formula, symmetry, system, method, remark, mean atomic volume [Å³/atom], experiment
Ag2In2TeSe3, C2, -, HSE, -, 29.7, -
HfAg3KSe4, "P-43m, cubic", -, PET-OMat-S (machine-learned potential), -, 31.0, -
Ca4Au4AsP3, Imm2, -, vdW-DF3-opt2, -, 21.0, -
Ca2VN3, C2/c, -, PET-OMat-S+D3(BJ) (machine-learned potential), -, 14.1, -
ordered In0.25Al0.75As, "P-43m, cubic", -1.6% strain applied along the [001] axis, GGA-PBEsol, -, 24.0, -
MoLaGeN, "P4/nmm, tetragonal", -, TM, -, 17.5, -
Ta2TiSi6, "C222, orthorhombic", -, GGA-PBEsol, -, 14.1, -
Mg2Y, I4/mmm, -, MACE-MPA-0 (machine-learned potential), -, 26.0, Mg2Y (P63/mmc): volume = 25.47 Å³/atom (diffraction)
ordered Lu2P0.5As0.5Bi, "P2/m, monoclinic", -, BEEF-vdW, -, 26.2, -
Ga5InAs6, "Pmm2, orthorhombic", -, GFN1-xTB (tight binding), -, 24.2, -
AlN, F-43m, -, r²SCAN, -, 10.4, AlN (P63mc): volume = 10.43 Å³/atom (diffraction)
Mg5ZnS3Se3, R3, -, r2SCAN+rVV10+SOC, -, 23.6, -
MgS, "P4_2/mnm, tetragonal", -, MACE-MPA-0 (machine-learned potential), -, 24.4, MgS (Fm-3m): volume = 17.61 Å³/atom (diffraction)
Nb2HfO4, "I4_1/amd, tetragonal", -, HSE, doubtful: this method may have relaxed the cell to another structure than the given one, 11.0, -
ZrHf2Mo, P4/mmm, -, LAK, -, 21.7, -
AlGaInAs3, "Cm, monoclinic", -, GFN1-xTB (tight binding), -, 23.5, -
ordered AgGaSe0.5S0.5Te, "C2, monoclinic", -, GGA-PBEsol, -, 25.8, -
ZrCu2Zn, Fm-3m, -, r2SCAN+SOC, -, 14.6, volume = 14.75 Å³/atom (diffraction)
ScNiRhSi2, I-4m2, -, r²SCAN, -, 14.5, -
IrTi3Nb2, "R-3m, rhombohedral", -, HSE, -, 16.8, -
GdCuO2, P63/mmc, -, r²SCAN, -, 16.0, -
TlY2RbSe4, "P-6m2, hexagonal", -, SCAN+rVV10, -, 29.4, -
Nb3WTa2, "Amm2, orthorhombic", -, GGA-PBEsol, -, 17.2, -
RhMn4Ta, "F-43m, cubic", -, r²SCAN, -, 12.2, -
ordered HfS0.5SeTe0.5, "P3m1, trigonal", -, vdW-DF3-opt2, -, 25.2, -
omega-Ta, "P6/mmm, hexagonal", -, EAM (force field), -, 17.4, Ta (P-421m): volume = 18.41 Å³/atom (diffraction)
Sc2LaCs3S6, "Cm, monoclinic", -, r²SCAN, -, 28.2, -
BaPdSb, P-6m2, -, r2SCAN-L, -, 30.2, -
Sr2AsCl, "R-3m, rhombohedral", -, BEEF-vdW, -, 32.6, -
CuPt-ordered InAlP2, R3m, at 3 GPa, SevenNet-0 (machine-learned potential), -, 22.6, -
Hf2NbCN2, I4mm, -, PET-OMat-S (machine-learned potential), -, 11.7, -
Mg6NPAs2, "Fm-3m, cubic", -, GGA-PBEsol, -, 17.9, -